Crystal & Symmetry & System & Theory & Remark & Result & expt. \\
\hline
V2Rh3Cu & P2/m & - & r2SCAN with spin–orbit coupling & - & MAE/V 0.019 MJ/m³; magnetocrystalline anisotropy energy 0.0047 meV per magnetic atom & - \\
Li₄GaOsO₆ & C2 & 189Os Mössbauer spectrum & r2SCAN & - & quadrupolar coupling constant at the Os nucleus 2.73 mm/s; V_zz(Os) 3.84 ×10²¹ V/m²; EFG asymmetry parameter η at the Os site 0.74 & - \\
Mg(V₀.₁₂₅Al₀.₈₇₅)₂O₄ & Fd3̄m & randomly substituted solid solution & r2SCAN+U & - & alloy mixing energy E_mix 6.6 meV/atom; enthalpic interaction parameter 0.210 eV per shared site; net spin moment m_s 0.00 Bohr magnetons per atom; density 3.66 g/cm³; relative volume of mixing ΔV_mix/V_Vegard 0.1 % & - \\
aluminum arsenide (001) with an Yb₃Si₅ overlayer & - & - & r2SCAN & - & interfacial energy per unit area (γ_int) -0.14 J m⁻² & - \\
Rb₂KHg₃F₁₂ & P1̄ & - & r2SCAN & - & number of electrons in occupied 2p states per F atom 5.6; DOS-weighted average of E − E_VBM over occupied F 2p states -2.57 eV & - \\
CsHgCdF₆ & C2/m & - & r2SCAN shifted to the HSE06 gap & - & optical constant n at 589 nm 1.88 & - \\
Cs₃K₃MnBr₈ & R3̄m & - & r2SCAN with spin–orbit coupling & - & m_orb(Mn) for M ∥ c 0.012 μB; orbital moment of Mn for a-axis magnetisation 0.011 μB & - \\
C₁₈H₁₀S₂ & P2₁/c & - & r2SCAN+rVV10 shifted to the HSE06 gap & - & optical absorption edge at 10 μm⁻¹ (direct transitions only) 2.66 eV & - \\
β-HgS & F4̄3m & p-type transport & HSE06 with spin–orbit coupling & - & thermoelectric power at 600 K and a carrier density of 1e+18 cm⁻³ 163 μV/K; thermoelectric power at 600 K and a carrier density of 1e+19 cm⁻³ 435 μV/K; thermoelectric power at 600 K and a carrier density of 1e+20 cm⁻³ 252 μV/K; thermoelectric power at 600 K and a carrier density of 1e+21 cm⁻³ 94 μV/K & - \\
CaHfZn & P4/nmm & - & r2SCAN & - & Fermi-level DOS projected onto Ca 3d orbitals (per eV per Ca atom) 0.51; Fermi-level DOS projected onto Hf 5d orbitals (per eV per Hf atom) 0.90; Fermi-level DOS projected onto Zn 3d orbitals (per eV per Zn atom) 0.011 & - \\
ScAlIrO6 & P-31c & - & r2SCAN & - & net magnetic moment μ 0.00 Bohr magnetons per atom & - \\
CsHgNbCl6 & P312 & - & r2SCAN+rVV10 shifted to the HSE06 gap & - & optical constant n at 589 nm 0.76 & - \\
Y6IrS4 & Cmcm & 193Ir Mössbauer spectrum & r2SCAN & - & isomer shift (IS) at the Ir site relative to Ir metal 2.04 mm/s; QS(Ir) -5.26 mm/s; V_zz(Ir) -32.6 ×10²¹ V/m²; EFG asymmetry parameter η at the Ir site 0.53 & - \\
ilmenite-type NiMnO3 & R-3 & - & r2SCAN & - & Curie temperature T_C 349 K; mean-field estimate of the ordering temperature 432 K; θ_CW -287 K; bandwidth of spin-wave excitations 132 meV; magnon stiffness constant D 850 meV Å²; A_exch 7.2 pJ/m & Curie temperature = 437 K \\
SrB₅O₇F₃ & Cmc2₁ & T/K = 300 & r2SCAN & - & lattice thermal conductivity at a crystallite size of 100 nm 2.1 W/(m·K); anharmonic phonon line width in % of frequency (heat-capacity-weighted average) 1.8 & - \\
Y₂BeO₄ & Pnma & free carriers (electrons) & r2SCAN with spin–orbit coupling & - & thermoelectric power at 300 K and a carrier density of 1e+21 cm⁻³ -25 μV/K & - \\
Zn₂In₂S₅ & P6₃mc & - & HSE06 with spin–orbit coupling & - & intrinsic c-axis thermopower at 600 K -783 μV/K & - \\
Ag₄HgGe₂S₇ & Cc & p-type transport & r2SCAN with spin–orbit coupling & The undoped crystal's own electrons and holes change the coefficient by 10 μV/K or more up to 10¹⁹ per cm³ at 900 K, and the second set's often at heavier doping and lower temperature too. Those values hang on the gap, and on giving electrons and holes the same relaxation time. r2SCAN usually makes a gap too narrow. HSE06 gives these bands a gap of 1.62 eV & thermoelectric power at 900 K and a carrier density of 1e+18 cm⁻³ 10 μV/K & - \\
BaSrCu & Pm & - & r2SCAN+rVV10 & - & Fermi-level DOS projected onto Ba 5d orbitals (per eV per Ba atom) 0.76; Fermi-level DOS projected onto Sr 4d orbitals (per eV per Sr atom) 0.51; Fermi-level DOS projected onto Cu 3d orbitals (per eV per Cu atom) 0.039 & - \\
LaCoZn2Ga & P4/mmm & - & r2SCAN & - & Curie temperature T_C 84 K; bandwidth of spin-wave excitations 111 meV & - \\
ScMn₂Al₁₀ & Cmcm & - & r2SCAN & - & A_U 0.39 & - \\
Cr₃CoIr₄ & I4/mmm & 193Ir Mössbauer spectrum & r2SCAN & - & QS(Ir) 1.43 mm/s; V_zz(Ir) 9.29 ×10²¹ V/m²; EFG asymmetry parameter η at the Ir site 0.01 & - \\
diamond-cubic Ge & Fd3̄m & Se on a lattice site & HSE06 & further charges may be stable & (+2/+1) defect level above the top of the valence band 0.25 eV; (+2/+1) defect level below the bottom of the conduction band 0.52 eV; (+1/0) defect level above the top of the valence band 0.59 eV; (+1/0) defect level below the bottom of the conduction band 0.17 eV & Ge (Fd-3m): defect level above the valence band = 0.22 eV (single crystal, for Se, double donor, singly ionised Se+ level, Fermi level spectroscopy), defect level below the conduction band = 268 meV (for Se, double donor, neutral state D0 (0/+), substitutional), defect level below the conduction band = 0.28 eV (for Se, 300 K, donor) \\
Ba₃IrO₆ & Fm3̄m & 193Ir Mössbauer spectrum & r2SCAN & - & QS(Ir) 0.00 mm/s; V_zz(Ir) 0.028 ×10²¹ V/m²; EFG asymmetry parameter η at the Ir site 0.00 & - \\